DFT results

Sr2Pt in R-3m; r²SCAN; calculated bandgap energy: 0.00 eV
TiFePb in P63/mmc; optB88-vdW (remark: not the ground state); calculated bandgap energy: 0.00 eV
Bi2Si3S9 in P63/m; HSE06+D3; calculated bandgap energy: 2.82 eV
SiCl4 in I-43m, at the lattice parameters of SiBr4; M06-2X; calculated bandgap energy: 9.76 eV
BaLaPSe in R3m; HSE06; calculated bandgap energy: 1.45 eV
VTi2Si3C6 in P3m1; rSCAN; calculated bandgap energy: 0.00 eV
ZnHg2SSe2 in P3m1, at 6 GPa; HSE12s; calculated bandgap energy: 0.00 eV
Sr2PbO4 in I4/mmm, at the lattice parameters of Sr2SnO4; DD-RSH-CAM; calculated bandgap energy: 3.75 eV [experimental value: unstrained Sr2PbO4 (orthorhombic Pbam): band gap = 1.75 eV (powder, 300 K, UV-Vis diffuse reflectance)]